DFT results

## NbFeRu2 in #225
DFT (r2SCAN) results
site moments (Nb): -0.04 μB
site moments (Fe): 3.47 μB
site moments (Ru): 0.72 μB

## Na2Ni(SeO4)2·2H2O in P-1
r2SCAN+U results
mean spins with what they induce (Ni): 2 μB

## Rb2NaLaBr6 in #14
r2SCAN+rVV10 results
electron density of states mass: 36 m_e
effective density of conduction states at 300 K: 5.4e+21 per cm³
distance to the next conduction band: 0.00 eV
hole mass: 17 m_e
hole density of states mass: 19 m_e
effective density of valence states at 300 K: 2.1e+21 per cm³

## Sc3Cu3Ge2Si in #189
DFT (r2SCAN) results
permittivity at 633 nm (ε1): 6.6
permittivity at 633 nm (ε2): 19

## CaIrO3-type sodium magnesium trifluoride
r2SCAN shifted to the HSE06 gap results
refractive index at long wavelengths: 1.36
electronic permittivity: 1.86
refractive index at 589 nm: 1.37
birefringence at long wavelengths: 0.008
birefringence at 589 nm: 0.009
Abbe number: 120
expt.: NaMgF3 (Pnma): refractive index 1.364 (at 589 nm, 298 K, mean refractive index in sodium light); NaMgF3 (neighborite, Pnma): size of the birefringence 0.003 (at 589 nm)

## Sc2FeRh5B2 in #127
DFT (r2SCAN) results
volume: 13 Å³/atom
expt.: volume 13.13 Å³/atom (diffraction)

## NaCoCl3 in C2/c
r2SCAN+U+rVV10 results
mean spins with what they induce (Co): 3 μB

## Bi4GeTe7 in #164
r2SCAN+rVV10 results
gap slope with pressure: -138 meV/GPa
calculated gap slope with log volume: 4.05 eV
calculated least direct gap slope with log volume: 4.05 eV
hydrostatic bulk modulus: 29.4 GPa

## Ru3P2 in #164
hybrid DFT (HSE06) results
calculated band gap: 0.0 eV

## V4Cr2Si3C3 in #15
DFT (r2SCAN) results
formation energy: -0.4 eV/atom

## TlMnNpCl6 in #163
hybrid DFT (HSE06) results
sizes of the largest moments within atomic spheres (Mn): 4.50 μB
sizes of the largest moments within atomic spheres (Np): 3.69 μB

## Sc3CoRh2 in #123
DFT (r2SCAN) results
magnetisation: 0.046 T
spin polarisation at Fermi level: 31 %

## Rb2PdC2 in P-3m1
DFT (r2SCAN) results
electron density of states mass: 1.2 m_e
effective density of conduction states at 300 K: 3.3e+19 per cm³
distance to the next conduction band: 0.96 eV
hole mass: 0.79 m_e
hole density of states mass: 13 m_e
effective density of valence states at 300 K: 1.1e+21 per cm³

## MgPt5As in #123
DFT (r2SCAN) results
mean Bader basin volume (Mg): 5.0 Å³
mean Bader basin volume (Pt): 18.7 Å³
mean Bader basin volume (As): 12.7 Å³

## La2Pt4Sn3Ge in #115
DFT (r2SCAN) results
plasma frequency: 4.38 eV
rms Fermi velocity: 5.55 ×10⁵ m/s
resistivity times mean free path: 15.1 ×10⁻¹⁶ Ω m²
lowest plasma frequency: 2.33 eV
highest plasma frequency: 5.10 eV
resistivity times mean free path along best axis: 11.4 ×10⁻¹⁶ Ω m²

## Rb6Ta4S25 in #15
r2SCAN+rVV10 results
electrons per atom (filled shells, Rb 4p): 6.0
band centre from the valence band top (filled shells, Rb 4p): -10.46 eV
electrons per atom (filled shells, Ta 5d): 3.7
electrons per atom (filled shells, S 3p): 4.4
band centre from the valence band top (filled shells, S 3p): -3.05 eV